First-principles data

Q: What does PBE give for RuNiSnSi (Pmn2_1, orthorhombic) (+1.6% biaxial strain in the (100) plane)?
A: The V/N is 16.1 Å^3/atom.

Task: estimate the r2SCAN result for wurtzite BAs (P6_3mc, hexagonal) (+1.2% biaxial strain in the (0001) plane).
Answer: V/N 14.0 Å^3/atom
As measured, unstrained BAs (F-43m) has a volume of 13.63 Å³/atom (diffraction).

Task: estimate the PET-OMAD-S (machine-learned potential) result for NiCuAl2 (P4/mmm) (+3% biaxial strain in the (001) plane).
Answer: V/N 12.5 Å^3/atom

Task: estimate the PBEsol result for PbCdSSe (R3m, rhombohedral).
Answer: V/N 30.7 Å^3/atom

Task: estimate the r2SCAN result for LaAsP2 (C2/m, monoclinic) (-3% biaxial strain in the (010) plane).
Answer: V/N 20.9 Å^3/atom

Task: estimate the LDA result for GeSe (P63/mmc).
Answer: V/N 21.5 Å^3/atom
Measurements on GeSe (Pnma) find a volume of 22.57 Å³/atom (diffraction).

Q: What does PET-OMAD-S+D3(BJ) (machine-learned potential) give for CuAu-ordered Ga2SbAs (P-4m2, tetragonal)?
A: The V/N is 24.7 Å^3/atom.

Q: What does SevenNet-0 (machine-learned potential) give for ZnCd2WN4 (Pc, monoclinic) (-1.5% biaxial strain in the (001) plane)?
A: The V/N is 14.6 Å^3/atom.

Q: What does PBE give for B1 CdSe?
A: The V/N is 23.5 Å^3/atom.
In the lab, CdSe (P63mc) shows a volume of 28.05 Å³/atom (diffraction).

Q: What does PBEsol give for Cs2RuCl6 (Fm-3m, cubic)?
A: The V/N is 28.6 Å^3/atom.

Task: estimate the MACE-MPA-0 (machine-learned potential) result for GaAlO3 (R3m, rhombohedral) (+2% biaxial strain in the (0001) plane).
Answer: V/N 10.2 Å^3/atom

Q: What does PET-MAD-S 1.6+D3(BJ) (machine-learned potential) give for Mg2SSe (P-4m2, tetragonal)?
A: The V/N is 24.1 Å^3/atom.

Q: What does PBEsol give for SnGeSb4Se8 (Cm, monoclinic) (-3% biaxial strain in the (010) plane)?
A: The V/N is 25.4 Å^3/atom.

Q: What does PBEsol give for Zn5Se3Te2 (Imm2, orthorhombic)?
A: The V/N is 24.4 Å^3/atom.

Q: What does MACE-MPA-0 (machine-learned potential) give for Cs2RbTaO8 (I-42m, tetragonal)?
A: The V/N is 19.5 Å^3/atom.

Task: estimate the PBE+D3(BJ) result for TiMoSe4 (P-6m2) (+1% uniaxial strain along [0001]).
Answer: V/N 20.4 Å^3/atom

Task: estimate the r2SCAN result for bcc Mo.
Answer: V/N 15.7 Å^3/atom
Measurements on Mo (Im-3m) find a volume of 15.59 Å³/atom (diffraction).

Task: estimate the PBEsol result for V2SeS (C2/m) (-0.75% uniaxial strain along [010]).
Answer: V/N 14.0 Å^3/atom

Task: estimate the PBE result for Ti2PtCu (P4mm).
Answer: V/N 15.3 Å^3/atom

Task: estimate the SevenNet-0+D3(BJ) (machine-learned potential) result for BaSrF4 (P4/mmm).
Answer: V/N 18.5 Å^3/atom

Task: estimate the PBE result for PtSi2C2Sn (Imm2).
Answer: V/N 14.4 Å^3/atom

Task: estimate the PBE+D3(BJ) result for Mo3ReS5Se3 (Pm, monoclinic) (-0.75% biaxial strain in the (001) plane).
Answer: V/N 17.6 Å^3/atom

Task: estimate the PET-MAD-S 1.6+D3(BJ) (machine-learned potential) result for Janus SnSSe (P3m1, trigonal) (-0.75% biaxial strain in the (0001) plane).
Answer: V/N 24.2 Å^3/atom

Task: estimate the PET-OMAD-S (machine-learned potential) result for In5P3As2 (Cm, monoclinic) (+2.4% uniaxial strain along [010]).
Answer: V/N 26.7 Å^3/atom